Calculated properties

According to DFT-PBEsol, TaNb3S8 in P2/m (+0.75% biaxial strain in the (001) plane) has a lattice constant a of 6.258 Å, a lattice constant b of 3.318 Å, a lattice constant c of 11.01 Å, a density of 5.204 g/cm³, a mean distance to the nearest neighbour of 2.423 Å and a shortest distance from Nb to its first shell of neighbours of 2.423 Å. At the DFT-PBE level, CoPtPd2Si4 in Pm (ε_[001] = +0.75%, uniaxial) shows a lattice constant a of 5.510 Å, a lattice constant b of 3.432 Å, a lattice constant c of 6.053 Å, a density of 8.402 g/cm³, a mean distance to the nearest neighbour of 2.379 Å and a shortest distance from Pd to its first shell of neighbours of 2.420 Å. According to DFT-PBE, NaAg2SbS4 in I-42m has a lattice constant a of 6.231 Å, a lattice constant c of 10.72 Å, a density of 3.901 g/cm³, a mean distance to the nearest neighbour of 2.489 Å, a shortest distance from Ag to its first shell of neighbours of 2.566 Å and a longest distance from Ag to its first shell of neighbours of 2.566 Å. At the DFT-PBE level, NaNdS2 in R-3m (+0.5% (0001) biaxial strain) shows a lattice constant a of 4.151 Å, a lattice constant c of 19.81 Å, a density of 3.899 g/cm³, a mean distance to the nearest neighbour of 2.873 Å, a shortest distance from Nd to its first shell of neighbours of 2.833 Å and a longest distance from Nd to its first shell of neighbours of 2.833 Å. Experiment gives unstrained NaNdS2 (R-3m) a = 4.089, c = 20.024 Å (powder, diffraction). According to DFT-PBEsol, Fe5Pt2Ni3 in P2/m (at 12 GPa) has a lattice constant a of 6.160 Å, a lattice constant b of 2.547 Å, a lattice constant c of 7.512 Å, a density of 12.37 g/cm³, a mean distance to the nearest neighbour of 2.442 Å and a shortest distance from Fe to its first shell of neighbours of 2.409 Å. According to DFT-PBEsol, Mg2SnGeN4 in Pc (ε_[001] = +2%, uniaxial) has a lattice constant a of 5.352 Å, a lattice constant b of 5.677 Å, a lattice constant c of 8.754 Å, a density of 4.750 g/cm³, a mean distance to the nearest neighbour of 1.948 Å and a shortest distance from Mg to its first shell of neighbours of 2.073 Å. At the DFT-PBE level, Ti2SiGe in Pmmm (-1.5% (001) biaxial strain) shows a lattice constant a of 3.606 Å, a lattice constant b of 3.731 Å, a lattice constant c of 4.543 Å, a density of 5.336 g/cm³, a mean distance to the nearest neighbour of 2.595 Å and a shortest distance from Si to its first shell of neighbours of 2.595 Å. At the r2SCAN+rVV10 level, Sn4ZnS5 in I4/mmm (under 4.5 GPa pressure) shows a lattice constant a of 3.950 Å, a lattice constant c of 27.94 Å, a density of 5.335 g/cm³, a mean distance to the nearest neighbour of 2.511 Å, a shortest distance from Zn to its first shell of neighbours of 2.291 Å and a longest distance from Zn to its first shell of neighbours of 2.291 Å. At the DFT-r2SCAN level, Ga3Al3N5P in P3m1 shows a lattice constant a of 3.249 Å, a lattice constant c of 16.07 Å, a density of 4.422 g/cm³ and a mean distance to the nearest neighbour of 1.945 Å. According to DFT-PBE, Ge3SSeTe in Cm has a lattice constant a of 17.67 Å, a lattice constant b of 4.016 Å, a lattice constant c of 4.269 Å, a density of 5.062 g/cm³, a mean distance to the nearest neighbour of 2.613 Å and a β of the conventional cell of 98.74 °. According to DFT-PBEsol, LiBiZr2Se6 in Pmm2 (under 2 GPa pressure) has a lattice constant a of 5.087 Å, a lattice constant b of 10.23 Å, a lattice constant c of 5.242 Å, a density of 5.308 g/cm³ and a mean distance to the nearest neighbour of 2.569 Å. At the PBE+D3(BJ) level, W3MoS8 in Imm2 (ε_[100] = +1%, uniaxial) shows a lattice constant a of 3.184 Å, a lattice constant b of 24.19 Å, a lattice constant c of 5.449 Å, a density of 7.152 g/cm³, a mean distance to the nearest neighbour of 2.402 Å and a shortest distance from W to its first shell of neighbours of 2.397 Å. According to rev-vdW-DF2, GeSi4C4Sn in P3m1 (under 6 GPa pressure) has a lattice constant a of 3.055 Å, a lattice constant c of 15.70 Å, a density of 4.602 g/cm³, a mean distance to the nearest neighbour of 1.963 Å, a shortest distance from Ge to its first shell of neighbours of 2.462 Å and a longest distance from Ge to its first shell of neighbours of 2.462 Å. According to DFT-r2SCAN, niobium monohydride in I4/mmm (-1.5% (001) biaxial strain) has a lattice constant a of 3.159 Å, a lattice constant c of 3.975 Å, a density of 7.860 g/cm³, a mean distance to the nearest neighbour of 1.988 Å, a shortest distance from H to its first shell of neighbours of 1.988 Å and a longest distance from H to its first shell of neighbours of 1.988 Å. When unstrained NbH (phase not stated) is measured, the density is 7.6 g/cm³. According to DFT-r2SCAN, Mg5ZnO6 in P31m has a lattice constant a of 5.665 Å, a lattice constant c of 5.083 Å, a density of 3.325 g/cm³, a mean distance to the nearest neighbour of 1.966 Å, a shortest distance from Mg to its first shell of neighbours of 1.961 Å and a longest distance from Mg to its first shell of neighbours of 1.982 Å. According to DFT-PBE, Nb2Ni3Ga in P63/mmc has a lattice constant a of 4.917 Å and a lattice constant c of 7.786 Å. At the PBE+D3(BJ) level, In3GaSe4 in P3m1 (+1% biaxial strain in the (11-20) plane) shows a lattice constant a of 3.987 Å, a lattice constant c of 16.76 Å, a density of 5.291 g/cm³, a mean distance to the nearest neighbour of 2.619 Å, a shortest distance from Se to its first shell of neighbours of 2.540 Å and a longest distance from Se to its first shell of neighbours of 2.653 Å. At the DFT-PBE level, CuBiTeSe in Pmc21 (+1% biaxial strain in the (100) plane) shows a lattice constant a of 4.225 Å, a lattice constant b of 4.414 Å, a lattice constant c of 12.76 Å, a density of 6.689 g/cm³, a mean distance to the nearest neighbour of 2.546 Å and a shortest distance from Bi to its first shell of neighbours of 2.712 Å. According to DFT-PBE, orthorhombic dicalcium stannide has a lattice constant a of 7.804 Å, a lattice constant b of 5.131 Å, a lattice constant c of 9.600 Å, a density of 3.437 g/cm³, a mean distance to the nearest neighbour of 3.223 Å and a shortest distance from Sn to its first shell of neighbours of 3.160 Å. In the lab, it shows a = 7.975, b = 5.044 Å (experimental column, on the paper's own axes) and a density of 3.47 g/cm³ (single crystal, 273 K). At the DFT-PBE level, CoRu3Si4 in Pm (ε_[100] = +1.5%, uniaxial) shows a lattice constant a of 5.771 Å, a lattice constant b of 2.943 Å, a lattice constant c of 6.259 Å, a density of 7.412 g/cm³, a mean distance to the nearest neighbour of 2.407 Å and a shortest distance from Co to its first shell of neighbours of 2.356 Å. At the DFT-PBE level, Ba3N in P63/mcm (ε_[0001] = +1%, uniaxial) shows a lattice constant a of 7.703 Å, a lattice constant c of 7.127 Å, a density of 3.863 g/cm³, a mean distance to the nearest neighbour of 2.744 Å, a shortest distance from Ba to its first shell of neighbours of 2.744 Å and a longest distance from Ba to its first shell of neighbours of 2.744 Å. Measurements on unstrained Ba3N (P63/mcm) find a = 7.642, c = 7.05 Å (experimental cell). At the DFT-PBEsol level, Ba3HfZr2O9 in P4/mmm (under 3 GPa pressure) shows a lattice constant a of 4.154 Å, a lattice constant c of 12.46 Å, a density of 7.078 g/cm³, a mean distance to the nearest neighbour of 2.245 Å and a mean distance from the Zr site to its 6 nearest neighbours of 2.080 Å. At the DFT-PBE level, Ga2Al3Sb5 in I-4m2 (under 6 GPa pressure) shows a lattice constant a of 4.273 Å, a lattice constant c of 29.91 Å, a density of 5.043 g/cm³ and a mean distance to the nearest neighbour of 2.607 Å. According to DFT-PBEsol, RhCo3 in P-6m2 (under 20 GPa pressure) has a lattice constant a of 2.494 Å, a lattice constant c of 7.838 Å, a density of 11.01 g/cm³, a mean distance to the nearest neighbour of 2.395 Å, a shortest distance from Rh to its first shell of neighbours of 2.494 Å and a longest distance from Rh to its first shell of neighbours of 2.501 Å.